Calculated properties

DFT-r2SCAN gives GaRa4Te5 in C2/m, monoclinic a volume per atom of 46.0 Å³/atom. DFT-r2SCAN gives HgPd2Sc in Fm-3m, cubic a volume per atom of 17.4 Å³/atom. DFT-HSE06 gives Ba2PdO2 in I4/mmm a volume per atom of 20.2 Å³/atom. DFT-r2SCAN gives Rh2ScSb in Fm-3m, cubic a volume per atom of 16.5 Å³/atom. DFT-r2SCAN gives Co2LiGe in Fm-3m, cubic a volume per atom of 10.6 Å³/atom. In experiments on it, the volume is 11.41 Å³/atom (diffraction). DFT-r2SCAN predicts that Zn2YLaSi2 in I-4m2, tetragonal (no spin) has a volume per atom of 21.0 Å³/atom. r2SCAN+U gives CrTiO3 in C2 a volume per atom of 10.3 Å³/atom. DFT-r2SCAN gives WNaN2 in P6_3/mmc, hexagonal a volume per atom of 11.0 Å³/atom.